DFT results

* Ag3MoO3F3 (R3): HSE calculated band gap 3.32 eV
* CaGeTe2 (Pm): HSE06 with spin-orbit coupling calculated band gap 1.13 eV
* HgCd7Te8 (F-43m): HSE calculated band gap 1.28 eV
* Cd4Se3S (P-43m): HSE calculated band gap 1.64 eV
* alpha-quartz SiO2 (P3221): HSE calculated band gap 7.87 eV; vs measured: band gap = 8.9 eV (α-quartz)
* Hf3Si2 (P4/mbm): revTPSS calculated band gap 0.00 eV
* Ba2ZnMoO6 (Fm-3m): HSE calculated band gap 3.62 eV
* Sr2GdCu3O7 (Pmmm): r²SCAN+U calculated band gap 0.00 eV
* Zn2Sb2O7 (C2/c): HSE calculated band gap 3.58 eV
* Bi12ZrO20 sillenite: HSE calculated band gap 3.37 eV
* GaSiO3 (P-31m): HSE calculated band gap 5.25 eV
* high-temperature monoclinic BiPO4: HSE calculated band gap 5.29 eV; vs measured: optical gap = 4.2 eV (from a Tauc plot for an indirect gap, at an unstated temperature, by diffuse reflectance, on a powder)
* Ba3Sn4P6 (P2_1/m): DD-r²SCANH with spin-orbit coupling calculated band gap 1.44 eV
* Sc2Co21B6 (Fm-3m): r²SCAN calculated band gap 0.00 eV
* Hg2Cd2ZnSe5 (I-4m2): HSE calculated band gap 0.78 eV
* Ba4MgSi2N6 (Fddd): HSE calculated band gap 2.55 eV
* TlAgO2 (R-3m): HSE calculated band gap 0.26 eV
* CaIn2Cl4 (Pbam): HSE calculated band gap 2.98 eV
* BaCa2O3 (P-3m1): HSE calculated band gap 3.86 eV
* SrVO3 (P4/mbm): r²SCAN+U calculated band gap 0.17 eV
* Ca2Pd3Si5 (Ibam): HSE calculated band gap 0.00 eV
* InSnTe (R-3m): HSE calculated band gap 0.33 eV
* BaHf(PO4)2 (P-3m1): HSE calculated band gap 6.26 eV
* CsZn4P3 (P4/mmm): LAK calculated band gap 0.68 eV
* La2SnSe5 (Pbam): HSEsol calculated band gap 0.00 eV; vs measured: La2SnSe5 (phase not stated): optical gap = 1.65 eV
* Na6BaI8 (Fm-3m): HSE calculated band gap 4.64 eV
* InAsS3 (Cmc2_1): HSE calculated band gap 1.52 eV
* Fe2B2O5 (P-1): r²SCAN+U calculated band gap 2.87 eV; vs measured: band gap = 3.6 eV (absorption edge from diffuse reflectance)
* Cu4Te3S (Pmm2): r²SCAN+rVV10 calculated band gap 0.00 eV
* FeCo3Al2 (P-3m1): r²SCAN calculated band gap 0.00 eV
* Na2BeB2O5 (C2/c): HSE calculated band gap 6.76 eV
* LiTcO4 (I-4): HSE calculated band gap 5.21 eV